Compound, Space group, Theory, Average volume per atom [Å3/atom], measured
Co3Cu, No. 12, PET-OMat-S (machine-learned potential), 11, -
La2Pd4As3P, No. 38, DFT (LDA), 18, -
SnSi5, P3m1, PET-OMAD-S (machine-learned potential), 22, -
zinc-blende SiGe, -, DFT (PBE), 22, -
ScGe2GaTe5, No. 156, r²SCAN+rVV10, 28, -
Co2Ni3Cu, No. 8, MACE-MPA-0 (machine-learned potential), 11, -
In4AlGa3O12, No. 146, DFT (PBE), 11, -
wurtzite AlP, No. 186, DFT (PBE), 21, -
MnBi2Te4, R-3m, SevenNet-l3i5+D3(BJ) (machine-learned potential), 30, volume 31.69 Å³/atom (diffraction)
Ge2BiSbTe5, No. 8, DFT (PBEsol), 31, -
Hf4NiP, No. 124, DFT (PBEsol), 17, -
Sb2SeTe2, No. 160, PBE+D3(BJ), 30, "Sb2SeTe2 (R-3m): volume 30.32 Å³/atom (302 K, diffraction)"
Ni3In, Pm-3m, DFT (PBE), 13, -
In3GaSe2TeS, No. 157, PBE+D3(BJ), 29, -
Ga5As4Sb, No. 44, PET-OMat-S (machine-learned potential), 25, -
CoNiGeSi, No. 4, SevenNet-l3i5 (machine-learned potential), 12, -